Calculated properties

Y2Co4Si3P (P4mm), spins ferromagnetic by SOGGA → volume per atom 14 Å^3/atom
C₁₄H₁₄N₄O₆ (P1̄), at 0.5 GPa by rVV10 → volume per atom 9 Å^3/atom [expt.: C14H14N4O6 (P-1) at ambient pressure: volume 9.58 Å³/atom (150 K, diffraction)]
ScRh₄In₃ (Pmmm), +3% strain applied along the [010] axis by DFT-PBEsol → volume per atom 16 Å^3/atom
Pt₂AgAuGa₄ (Pm), (010) in-plane biaxial strain of -1% by DFT-r2SCAN → volume per atom 17 Å^3/atom
LiTaOsSn (F4̄3m) by r2SCANh → volume per atom 16 Å^3/atom
Rb₂CaMn₂Te₄ (C2/m) by PET-OMat-S (machine-learned potential) → volume per atom 36 Å^3/atom
Co₆TiSi₄ (P6̄m2), at 8 GPa by CHGNet 0.3.0 (machine-learned potential) → volume per atom 11 Å^3/atom
C₅FeSe₅ (C2/c) by r2SCAN+rVV10 → volume per atom 25 Å^3/atom
LaFeSi₃ (I4mm), -4.5% strain applied along the [110] axis by DFT-PBEsol → volume per atom 16 Å^3/atom
Hg4Cu3 (I4/mmm) by DFT-r2SCAN → volume per atom 18 Å^3/atom
La₃NOS₂ (C2/m) by DFT-r2SCAN → volume per atom 23 Å^3/atom
CaSc₂O₄ (Pnma), at 5 GPa by PET-MAD-S 1.6 (machine-learned potential) → volume per atom 11 Å^3/atom [expt.: CaSc2O4 (Pnma) at ambient pressure: volume 12.20 Å³/atom (diffraction)]
BaAg₂SnSe₃Te (P1), (001) in-plane biaxial strain of -1% by DFT-HSE06 → volume per atom 30 Å^3/atom
LiSeAsS (Cm) by PET-OMat-S (machine-learned potential) → volume per atom 21 Å^3/atom
CoGaAl (P4₂/mmc), +3% strain applied along the [001] axis by DFT-r2SCAN → volume per atom 15 Å^3/atom
Kr (Fm-3m) by vdW-DF3-opt1 → volume per atom 42 Å^3/atom
PbHfS₃ (R3c) by PET-OMat-S (machine-learned potential) → volume per atom 24 Å^3/atom [expt.: PbHfS3 (Pnma): volume 23.40 Å³/atom (diffraction)]
Ta2W3C2N3 (Amm2), -4.5% biaxial strain in the (010) plane by PET-MAD-S 1.6 (machine-learned potential) → volume per atom 10 Å^3/atom
SrBi₂SnO₆ (R3) by DFT-r2SCAN → volume per atom 16 Å^3/atom
Al4AsSb3 (I-42m) by vdW-DF-C09 → volume per atom 28 Å^3/atom
IrRh3 (Pm-3m) by DFT-PBEsol → volume per atom 14 Å^3/atom
Rh (R3̄m), at 1.5 GPa by DFT-r2SCAN → volume per atom 14 Å^3/atom [expt.: Rh (Fm-3m) at ambient pressure: volume 13.75 Å³/atom (diffraction)]
CdSnS (P3m1) by DFT-PBEsol → volume per atom 23 Å^3/atom
Mn₈P₂Sb₅As (Cm) by DFT-PBEsol → volume per atom 16 Å^3/atom